Simulation summary

[DFT (PBEsol)] tetragonal BaFCl (space group No. 129), under biaxial strain of +1.5% in the (001) plane: lattice constant a = 4.406 angstrom, c = 7.037 angstrom, density = 4.663 g/cm^3, nearest-neighbor distance averaged over all atoms = 2.800 angstrom, minimum first-shell distance around Ba = 2.629 angstrom, maximum first-shell bond length around barium = 2.629 angstrom; vs lab value: unstrained BaFCl (tetragonal, P4/nmm): density = 4.51 g/cm³ (291 K); unstrained BaFCl (PbFCl type, P4/nmm): a = 4.391 Å
[DFT (PBE)] orthorhombic Hf3Co2Si3 (space group No. 63): lattice constant a = 3.832 angstrom, unit cell dimension b = 9.968 angstrom, c = 12.80 angstrom, density = 10.02 g/cm^3, nearest-neighbor distance averaged over all atoms = 2.453 angstrom, minimum first-shell distance around Si = 2.269 angstrom
[PBE+D3(BJ)] trigonal LiMo3S6 (space group No. 164): lattice constant a = 3.202 angstrom, c = 17.88 angstrom, density = 5.097 g/cm^3, nearest-neighbor distance averaged over all atoms = 2.425 angstrom, minimum first-shell distance around Mo = 2.410 angstrom, maximum first-shell bond length around molybdenum = 2.452 angstrom
[DFT (PBE)] SrMgS2 (space group R-3m): lattice constant a = 3.995 angstrom, c = 19.55 angstrom, density = 3.245 g/cm^3, nearest-neighbor distance averaged over all atoms = 2.766 angstrom, minimum first-shell distance around Mg = 2.702 angstrom, maximum first-shell bond length around magnesium = 2.702 angstrom
[PBE+D3(BJ)] trigonal titanium disulphide (space group No. 164), -1.2% strain applied along the [1-100] axis: lattice constant a = 3.331 angstrom, c = 5.533 angstrom, density = 3.473 g/cm^3, nearest-neighbor distance averaged over all atoms = 2.399 angstrom, minimum first-shell distance around S = 2.399 angstrom, maximum first-shell bond length around sulfur = 2.409 angstrom; vs lab value: unstrained TiS2 (C6, P-3m1): density = 3.27 g/cm³; unstrained TiS2 (hexagonal layered, P-3m1): a = 3.408, c = 5.699 Å (powder)
[DFT (PBEsol)] orthorhombic NaY2CuS4 (space group No. 63), +1.5% strain applied along the [001] axis: lattice constant a = 3.849 angstrom, unit cell dimension b = 12.78 angstrom, c = 13.67 angstrom, density = 3.877 g/cm^3, nearest-neighbor distance averaged over all atoms = 2.534 angstrom, minimum first-shell distance around Y = 2.684 angstrom
[DFT (PBEsol)] cubic BaSrHfTiO6 (space group No. 216): lattice constant a = 8.047 angstrom, density = 6.976 g/cm^3, nearest-neighbor distance averaged over all atoms = 2.149 angstrom
[DFT (PBE)] marcasite iron ditelluride (space group No. 58), +2% strain applied along the [010] axis: lattice constant a = 5.239 angstrom, unit cell dimension b = 6.382 angstrom, c = 3.887 angstrom, density = 7.947 g/cm^3, nearest-neighbor distance averaged over all atoms = 2.571 angstrom, minimum first-shell distance around Te = 2.571 angstrom; vs lab value: FeTe2 (ε, oP6, Pnnm): a = 5.26 Å (on the paper's own axes); unstrained FeTe2 (frohbergite, Pnnm): density = 8.094 g/cm³ (X-ray)
[DFT-LDA] tetragonal Rb3TaO8 (space group No. 121): lattice constant a = 6.921 angstrom, c = 7.645 angstrom, density = 5.127 g/cm^3, nearest-neighbor distance averaged over all atoms = 1.834 angstrom, minimum first-shell distance around Rb = 2.713 angstrom, maximum first-shell bond length around rubidium = 3.229 angstrom; vs lab value: a = 7.062 Å (single crystal, 293 K, single-crystal X-ray diffraction)
[DFT (PBEsol)] rhombohedral MgZn4S4Se (space group No. 160): lattice constant a = 3.865 angstrom, c = 47.52 angstrom, density = 3.996 g/cm^3, nearest-neighbor distance averaged over all atoms = 2.342 angstrom, minimum first-shell distance around S = 2.310 angstrom, maximum first-shell bond length around sulfur = 2.453 angstrom
[DFT (PBEsol)] orthorhombic HfTi3CN (space group No. 38): lattice constant a = 3.118 angstrom, unit cell dimension b = 6.981 angstrom, c = 7.285 angstrom, density = 7.290 g/cm^3, nearest-neighbor distance averaged over all atoms = 2.107 angstrom, minimum first-shell distance around C = 2.095 angstrom
[PBE+U] orthorhombic EuHfS3 (space group No. 62): lattice constant a = 7.102 angstrom, unit cell dimension b = 9.726 angstrom, c = 6.704 angstrom
[DFT (PBE)] orthorhombic Sr2TiPbO6 (space group No. 38), pressurized to 6 GPa: lattice constant a = 8.025 angstrom, unit cell dimension b = 5.808 angstrom, c = 5.856 angstrom, density = 6.404 g/cm^3, nearest-neighbor distance averaged over all atoms = 2.069 angstrom, minimum first-shell distance around Sr = 2.600 angstrom
[DFT (PBE)] trigonal Ba2SrO3 (space group No. 164), pressurized to 1 GPa: lattice constant a = 3.853 angstrom, c = 9.474 angstrom, density = 5.592 g/cm^3, nearest-neighbor distance averaged over all atoms = 2.710 angstrom, minimum first-shell distance around O = 2.655 angstrom, maximum first-shell bond length around oxygen = 2.767 angstrom
[DFT (PBE)] rhombohedral Ru2CoNiSi8 (space group No. 160): lattice constant a = 3.831 angstrom, c = 39.91 angstrom, density = 5.346 g/cm^3, nearest-neighbor distance averaged over all atoms = 2.367 angstrom
[DFT (PBE)] trigonal TaSiC2 (space group No. 156), +2.25% strain applied along the [0001] axis: lattice constant a = 3.202 angstrom, c = 17.03 angstrom, density = 7.676 g/cm^3, nearest-neighbor distance averaged over all atoms = 1.979 angstrom, minimum first-shell distance around Si = 1.924 angstrom, maximum first-shell bond length around silicon = 2.009 angstrom
[PBE+D3(BJ)] orthorhombic chromic anhydride (space group No. 40), under biaxial strain of +0.8% in the (010) plane: lattice constant a = 5.795 angstrom, unit cell dimension b = 8.408 angstrom, c = 4.821 angstrom, density = 2.828 g/cm^3, nearest-neighbor distance averaged over all atoms = 1.627 angstrom, minimum first-shell distance around Cr = 1.581 angstrom; vs lab value: CrO3 (Ama2): a = 5.743, b = 8.557, c = 4.789 Å (diffraction, on the paper's own axes); unstrained CrO3 (orthorhombic, Ama2): density = 2.82 g/cm³ (X-ray)
[DFT (PBEsol)] orthorhombic Pb2TiSnO6 (space group No. 38): lattice constant a = 3.990 angstrom, unit cell dimension b = 7.960 angstrom, c = 8.228 angstrom, density = 8.602 g/cm^3, nearest-neighbor distance averaged over all atoms = 2.042 angstrom
[r2SCAN meta-GGA] Au2SiP2 (space group Cmcm), at 4.5 GPa: lattice constant a = 3.090 angstrom, unit cell dimension b = 11.09 angstrom, c = 11.00 angstrom, density = 8.524 g/cm^3, nearest-neighbor distance averaged over all atoms = 2.269 angstrom, minimum first-shell distance around P = 2.124 angstrom
[DFT (PBE)] C14 TiMn2, under biaxial strain of -2% in the (0001) plane: lattice constant a = 4.634 angstrom, c = 7.965 angstrom, density = 7.072 g/cm^3, nearest-neighbor distance averaged over all atoms = 2.436 angstrom, minimum first-shell distance around Ti = 2.723 angstrom, maximum first-shell bond length around titanium = 2.967 angstrom; vs lab value: unstrained TiMn2 (C14, P63/mmc): a = 4.832, c = 7.93 Å
[PBE+D3(BJ)] tetragonal zinc monoselenide (space group No. 129), under biaxial strain of +3% in the (001) plane: lattice constant a = 4.195 angstrom, c = 4.923 angstrom, density = 5.535 g/cm^3, nearest-neighbor distance averaged over all atoms = 2.533 angstrom, minimum first-shell distance around Zn = 2.533 angstrom, maximum first-shell bond length around zinc = 2.533 angstrom; vs lab value: unstrained ZnSe (F-43m): density = 5.26 g/cm³ (300 K)
[DFT (PBE)] orthorhombic copper silver sulfide (space group No. 63): lattice constant a = 3.973 angstrom, unit cell dimension b = 6.838 angstrom, c = 8.469 angstrom, density = 5.874 g/cm^3, nearest-neighbor distance averaged over all atoms = 2.330 angstrom, minimum first-shell distance around Cu = 2.275 angstrom; vs lab value: a = 4.06, b = 6.66, c = 7.99 Å (diffraction, on the paper's own axes), density = 6.26 g/cm³ (stromeyerite)
[r2SCAN meta-GGA] Cd3BiNAs2 (space group P-6m2), at 6 GPa: lattice constant a = 4.260 angstrom, c = 10.84 angstrom, density = 6.920 g/cm^3, nearest-neighbor distance averaged over all atoms = 2.411 angstrom, minimum first-shell distance around N = 2.366 angstrom, maximum first-shell bond length around nitrogen = 2.459 angstrom
[DFT (PBEsol)] orthorhombic Pb2GeSiO8 (space group No. 35), under biaxial strain of +0.5% in the (010) plane: lattice constant a = 6.565 angstrom, unit cell dimension b = 6.547 angstrom, c = 6.276 angstrom, density = 7.918 g/cm^3, nearest-neighbor distance averaged over all atoms = 1.897 angstrom, minimum first-shell distance around Ge = 1.905 angstrom
[DFT (PBE)] tetragonal GeSb2Se4 (space group No. 119), pressurized to 1.5 GPa: lattice constant a = 5.684 angstrom, c = 11.21 angstrom, density = 5.798 g/cm^3, nearest-neighbor distance averaged over all atoms = 2.809 angstrom, minimum first-shell distance around Se = 2.767 angstrom, maximum first-shell bond length around selenium = 2.852 angstrom
[DFT (PBEsol)] O3-type sodium thiochromite: lattice constant a = 3.537 angstrom, c = 19.24 angstrom, density = 3.324 g/cm^3, nearest-neighbor distance averaged over all atoms = 2.505 angstrom; vs lab value: a = 3.53 Å (α-NaFeO2 type, hexagonal axes), density = 3.3 g/cm³ (caswellsilverite, calculated from cell, X-ray)
[r2SCAN meta-GGA] pyrite iridium(IV) oxide: lattice constant a = 4.902 angstrom, density = 12.64 g/cm^3, nearest-neighbor distance averaged over all atoms = 2.006 angstrom, smallest separation between any iridium atom and another atom = 2.006 angstrom; vs lab value: IrO2 (tetragonal, P42/mnm): density = 11.7 g/cm³ (298 K)
[DFT (PBE)] Li2BiNbO6 (space group Amm2), -1.5% uniaxial strain along [010]: lattice constant a = 5.896 angstrom, unit cell dimension b = 6.675 angstrom, c = 7.769 angstrom, density = 4.473 g/cm^3, nearest-neighbor distance averaged over all atoms = 1.945 angstrom, minimum first-shell distance around Nb = 1.783 angstrom
[DFT (PBEsol)] trigonal In2CS (space group No. 156): lattice constant a = 3.790 angstrom, c = 6.622 angstrom, density = 5.518 g/cm^3, nearest-neighbor distance averaged over all atoms = 2.269 angstrom, minimum first-shell distance around S = 2.547 angstrom, maximum first-shell bond length around sulfur = 2.747 angstrom
[DFT (PBE)] B2 MnZn (space group No. 221): lattice constant a = 3.022 angstrom, density = 7.239 g/cm^3, nearest-neighbor distance averaged over all atoms = 2.617 angstrom; vs lab value: a = 3.07 Å (diffraction)
[DFT (PBE)] Sc4MnPb (space group F-43m): lattice constant a = 12.95 angstrom
[DFT-LDA] tetragonal AlBN2 (space group No. 115), under biaxial strain of -1.2% in the (001) plane: lattice constant a = 2.743 angstrom, c = 4.134 angstrom, density = 3.513 g/cm^3, nearest-neighbor distance averaged over all atoms = 1.671 angstrom, minimum first-shell distance around Al = 1.826 angstrom, maximum first-shell bond length around aluminum = 1.826 angstrom